Computed values

As measured, As2Te3 (C2/m) has a volume of 28.45 Å³/atom (diffraction). Calculations on α-As2Te3 (space group C2/m) with HSEsol yield an average volume per atom of 28.1 Å³/atom. Calculations on FeKO2 (space group Pbca, No. 61) with optB88-vdW (remark: in its own antiferromagnetic order) yield a magnetic moment of 0.00 μB per atom. With rev-vdW-DF2, we obtain for B2H4O4 (space group P21/c, No. 14) a cell parameter a of 7.308 Å, a b of 7.636 Å, a lattice parameter c of 6.996 Å and a beta of 115.51 °. Measurements on FK (Fm-3m) find a = 5.33 Å. Calculations on rock salt FK with vdW-DF2 yield a cell parameter a of 5.393 Å. With DFT-PBE, we obtain for CoP2 (space group P21/c) a ΔEf of -0.57 eV/atom. Measurements on Cl2Cr (Pnnm) find a = 5.974, b = 6.624, c = 3.488 Å (diffraction, on the paper's own axes). With rVV10, we obtain for Cl2Cr (space group Pnnm, No. 58) a cell parameter a of 5.894 Å, a b of 6.621 Å and a lattice parameter c of 3.440 Å. With AFQMC, we obtain for OsAl2 (space group I4/mmm) (on the r2SCAN structure) an atomization energy per atom of 5.91 eV/atom. As measured, CsH (Fm-3m) has a band gap of 4.4 eV (at zero pressure). Calculations on rock salt CsH (space group Fm-3m, No. 225) with vdW-DF3-opt2 yield a computed smallest valence-to-conduction band separation at the same k-point of 2.12 eV. In the lab, F3KZn (Pm-3m) shows an electronic permittivity of 2.17 (single crystal, infrared reflectivity at room temperature). Calculations on perovskite F3KZn with revPBE yield an electronic part of the relative permittivity (εel) of 2.33. With revPBE, we obtain for cubic perovskite GeO3Sr an elastic constant C33 of 256 GPa, an elastic constant C44 of 132 GPa and an elastic constant C66 of 132 GPa. With G0W0 and the Bethe-Salpeter equation, for the lowest exciton, which may be dark or indirect, we obtain for B6ClK3O10 (space group R3m, No. 160) (single point on the r2SCAN geometry) a computed opt. band gap of 7.72 eV. Calculations on rock salt LaN with BLYP yield a computed smallest valence-to-conduction band separation at the same k-point of 0.26 eV. As measured, Ga2O3 (C2/m) has a = 12.2 Å (beta (monoclinic), 300 K, on the paper's own axes). With DFT (r2SCAN), we obtain for beta-Ga2O3 (space group C2/m, No. 12) a cell parameter a of 12.276 Å, a b of 3.045 Å, a lattice parameter c of 5.817 Å and a beta of 103.77 °. Calculations on Heusler GaNbNi2 (space group Fm-3m, No. 225) with DFT-PBEsol yield an average volume per atom of 12.9 Å³/atom. In experiments on Mo3Ga (Pm-3n), the volume is 15.05 Å³/atom (2 K, diffraction). With DFT (LDA), we obtain for A15 Mo3Ga (space group Pm-3n) an average volume per atom of 14.5 Å³/atom. As measured, O3Sb2 (Fd-3m) has a = 11.152 Å (senarmontite, cubic, 299 K). With DFT-PBE, we obtain for senarmontite (O3Sb2) a cell parameter a of 11.573 Å. With revPBE+D3, we obtain for CsPbI2Br (space group Pnma) a cell parameter a of 8.923 Å, a b of 11.679 Å and a lattice parameter c of 8.732 Å. With SCAN, we obtain for C14 TiCr2 (space group P63/mmc) a spin magnetic moment of Ti of 0.00 Bohr magnetons and a spin magnetic moment of Cr of 0.00 Bohr magnetons. In experiments on Lu (P63/mmc), a = 3.5, c = 5.5 Å (hcp). With r2SCANh, we obtain for hcp Lu a cell parameter a of 3.494 Å and a lattice parameter c of 5.633 Å. Calculations on Ba3Cr2O8 (space group R-3m, No. 166) with HSEsol yield a computed band gap of 2.07 eV. In the lab, CoSnTi (F-43m) shows a = 6.009 Å (diffraction). Calculations on CoSnTi (space group F-43m, No. 216) with PBE0 yield a cell parameter a of 5.995 Å. With DFT (r2SCAN), we obtain for ErFeO3 (space group Pnma, No. 62) (remark: in its own antiferromagnetic order; 4f moments left out) a magnetic moment of 0.00 μB per atom. In experiments on CeFe4P12 (Im-3), the optical gap is 0.23 eV (filled skutterudite, optical). With revPBE+D3, we obtain for filled skutterudite CeFe4P12 (space group Im-3) a computed band gap of 0.47 eV. Experimentally, IrLu (Pm-3m) has a formation enthalpy of -171 kJ/mol (298 K, high temperature calorimetry). Calculations on B2 IrLu (space group Pm-3m, No. 221) with DFT (LDA) yield a ΔEf of -0.92 eV/atom.